DFT results

Formula & Space group & Method & Result & measured \\
\hline
bcc V & - & RPBE & isotropic shear modulus 36.1 GPa; effective isotropic Young modulus Y 101 GPa; Poisson's ratio of a randomly oriented polycrystal 0.403; c$_{11}$ 253 GPa; c$_{12}$ 134 GPa; c$_{13}$ 134 GPa & shear modulus 46.7 GPa (A2), Young's modulus 128 GPa (bcc, 298 K), Poisson's ratio 0.35 (bcc, commercial purity), C11 228 GPa (single crystal, 298 K, adiabatic), C12 119 GPa (cubic, single crystal, 293 K) \\
CuSiO3·H2O & R-3 & MS2 & isotropic shear modulus 42.8 GPa; effective isotropic Young modulus Y 112 GPa; Poisson's ratio of a randomly oriented polycrystal 0.308; c$_{11}$ 156 GPa; c$_{12}$ 72.3 GPa; c$_{13}$ 62.2 GPa & - \\
matlockite-type BaClF & P4/nmm & r²SCAN+rVV10 & isotropic shear modulus 22.0 GPa; effective isotropic Young modulus Y 57.6 GPa; Poisson's ratio of a randomly oriented polycrystal 0.308; c$_{11}$ 81.3 GPa; c$_{12}$ 28.7 GPa; c$_{13}$ 40.1 GPa & C11 71.9 GPa (sound velocities), C12 28.2 GPa (sound velocities), C13 31.9 GPa (sound velocities) \\
wolframite InTaO4 & P2/c & r²SCAN+D3 & isotropic shear modulus 76.9 GPa; effective isotropic Young modulus Y 204 GPa; Poisson's ratio of a randomly oriented polycrystal 0.324; c$_{11}$ 277 GPa; c$_{12}$ 161 GPa; c$_{13}$ 159 GPa & - \\
rock-salt CaTe & Fm-3m & PBE0 & isotropic shear modulus 25.6 GPa; effective isotropic Young modulus Y 63.1 GPa; Poisson's ratio of a randomly oriented polycrystal 0.233; c$_{11}$ 88.0 GPa; c$_{12}$ 15.0 GPa; c$_{13}$ 15.0 GPa & - \\
α-Bi$_{2}$Mg$_{3}$ & P$\bar{3}$m1 & rVV10 & isotropic shear modulus 12.8 GPa; effective isotropic Young modulus Y 34.2 GPa; Poisson's ratio of a randomly oriented polycrystal 0.339; c$_{11}$ 57.5 GPa; c$_{12}$ 31.1 GPa; c$_{13}$ 18.9 GPa & shear modulus 13.4 GPa (resonant ultrasound spectroscopy), Young's modulus 36 GPa (by resonant ultrasound spectroscopy) \\
matlockite-type SrClF & P4/nmm & HSE06+D3 & isotropic shear modulus 29.0 GPa; effective isotropic Young modulus Y 74.3 GPa; Poisson's ratio of a randomly oriented polycrystal 0.281; c$_{11}$ 96.3 GPa; c$_{12}$ 30.3 GPa; c$_{13}$ 43.0 GPa & C11 93.8 GPa (ultrasonic and Brillouin scattering), C12 29.6 GPa (ultrasonic and Brillouin scattering) \\
hcp Ho & P63/mmc & BLYP & isotropic shear modulus 25.1 GPa; effective isotropic Young modulus Y 62.4 GPa; Poisson's ratio of a randomly oriented polycrystal 0.244; c$_{11}$ 71.6 GPa; c$_{12}$ 21.5 GPa; c$_{13}$ 25.1 GPa & shear modulus 26.3 GPa (hexagonal), Young's modulus 67.1 GPa (hexagonal, 298 K), Poisson's ratio 0.24 (polycrystal, 300 K), C11 77.2 GPa (hcp, 300 K), C12 26.1 GPa (hcp, 300 K), C13 20.6 GPa (hcp, single crystal, 300 K) \\
ferroelectric NaNO$_{2}$ & - & DFT-LDA & isotropic shear modulus 13.0 GPa; effective isotropic Young modulus Y 34.7 GPa; Poisson's ratio of a randomly oriented polycrystal 0.337; c$_{11}$ 41.6 GPa; c$_{12}$ 31.2 GPa; c$_{13}$ 13.0 GPa & - \\
PtAs2 & Pa-3 & HSE06+D3 & isotropic shear modulus 112 GPa; effective isotropic Young modulus Y 278 GPa; Poisson's ratio of a randomly oriented polycrystal 0.242; c$_{11}$ 384 GPa; c$_{12}$ 77.3 GPa; c$_{13}$ 77.3 GPa & - \\
AuIn2 & Fm-3m & B3LYP & isotropic shear modulus 15.3 GPa; effective isotropic Young modulus Y 41.0 GPa; Poisson's ratio of a randomly oriented polycrystal 0.342; c$_{11}$ 60.6 GPa; c$_{12}$ 34.8 GPa; c$_{13}$ 34.8 GPa & - \\
tetragonal Pb$_{2}$CsBr$_{5}$ & - & revTPSS & isotropic shear modulus 8.40 GPa; effective isotropic Young modulus Y 20.7 GPa; Poisson's ratio of a randomly oriented polycrystal 0.233; c$_{11}$ 32.3 GPa; c$_{12}$ 16.3 GPa; c$_{13}$ 6.4 GPa & - \\
HoPO4 & I41/amd & SCAN & isotropic shear modulus 52.9 GPa; effective isotropic Young modulus Y 142 GPa; Poisson's ratio of a randomly oriented polycrystal 0.344; c$_{11}$ 276 GPa; c$_{12}$ 28.9 GPa; c$_{13}$ 108 GPa & Young's modulus 170 GPa (polycrystal, 98% dense), Poisson's ratio 0.299 (polycrystal, 98% dense) \\
AlSmO$_{3}$ perovskite & - & revPBE & isotropic shear modulus 105 GPa; effective isotropic Young modulus Y 262 GPa; Poisson's ratio of a randomly oriented polycrystal 0.244; c$_{11}$ 257 GPa; c$_{12}$ 105 GPa; c$_{13}$ 98.5 GPa & shear modulus 123 GPa (perovskite, isotropic aggregate) \\
L12 AuCu$_{3}$ & Pm$\bar{3}$m & r²SCAN & isotropic shear modulus 51.3 GPa; effective isotropic Young modulus Y 139 GPa; c$_{11}$ 200 GPa; c$_{33}$ 200 GPa; c$_{44}$ 74.2 GPa; c$_{66}$ 74.2 GPa & C11 190.7 GPa (fcc, single crystal, ordered), C44 66.3 GPa (single crystal); AuCu3 (fcc, Fm-3m): Young's modulus 114.74 GPa (polycrystal) \\
cubic ZrN & - & r²SCAN+D3 & isotropic shear modulus 161 GPa; effective isotropic Young modulus Y 403 GPa; Poisson's ratio of a randomly oriented polycrystal 0.252; c$_{11}$ 577 GPa; c$_{12}$ 118 GPa; c$_{13}$ 118 GPa & shear modulus 153 GPa (rock salt, average shear modulus), Young's modulus 510 GPa (fcc), Poisson's ratio 0.25, C11 471 GPa (rock salt), C12 88 GPa (rock salt) \\